orthorhombic AlGaPSb in Pmm2, orthorhombic was studied in r2SCAN+SOC, where its mean atomic volume equals 24.5 Å3/atom.
tetragonal Al3CoAg2 in P4/mmm, tetragonal was studied in DFT-PBEsol, where its mean atomic volume equals 14.4 Å3/atom.
Within PET-OMat-S (machine-learned potential), cubic AgNi3N in Pm-3m, cubic (+3% biaxial strain in the (001) plane) is found to have a mean atomic volume of 11.5 Å3/atom.
Within DFT-PBEsol, ferroelectric NbLiO3 (+1% biaxial strain in the (11-20) plane) is found to have a mean atomic volume of 10.7 Å3/atom. Experiment gives unstrained NbLiO3 (R3c) a volume of 10.62 Å³/atom (diffraction).
orthorhombic ZnMg3O4 in Cmmm, orthorhombic (+1% biaxial strain in the (001) plane) was studied in DFT (LDA), where its mean atomic volume equals 9.3 Å3/atom.
Ga3AlP3Sb in R3m was studied in GFN1-xTB (tight binding), where its mean atomic volume equals 23.4 Å3/atom.
Within DFT-r2SCAN, Cu2SnSiO6 in Pmm2 (remark: not the ground state; doubtful: it relaxed to a cell whose proportions differ from the given one's by over 8%) is found to have a mean atomic volume of 12.1 Å3/atom.
Within PET-OMat-S (machine-learned potential), orthorhombic RuMn in Pmma, orthorhombic is found to have a mean atomic volume of 12.3 Å3/atom.
AgAuAlAsS4 in P1 was studied in DFT-HSE06 (remark: doubtful: it relaxed to a cell whose proportions differ from the given one's by over 8%), where its mean atomic volume equals 23.4 Å3/atom.
Cd2Zn3S2Te3 in R3m (+0.8% biaxial strain in the (0001) plane) was studied in DFT-PBEsol, where its mean atomic volume equals 26.9 Å3/atom.
cubic SnPdSb in F-43m, cubic was studied in sX-LDA, where its mean atomic volume equals 22.4 Å3/atom.
cubic Al2Sc6BO in Fm-3m, cubic was studied in SCAN, where its mean atomic volume equals 18.2 Å3/atom.
Within GAM, tetragonal InAgTe2 in I-42m, tetragonal is found to have a mean atomic volume of 40.2 Å3/atom. Experiment gives InAgTe2 (I-42d) a volume of 33.02 Å³/atom (diffraction).
Within AM05, CuPN2 in I-42d (+1.6% uniaxial strain along [001]) is found to have a mean atomic volume of 9.6 Å3/atom.
Within LAK, NbCo2Cu in Fm-3m (remark: doubtful: a missing or small moment may come from starting with too little spin, or none) is found to have a mean atomic volume of 12.8 Å3/atom.
Within DFT-r2SCAN, trigonal PbCsO6I in P312, trigonal (at 20 GPa) is found to have a mean atomic volume of 14.2 Å3/atom.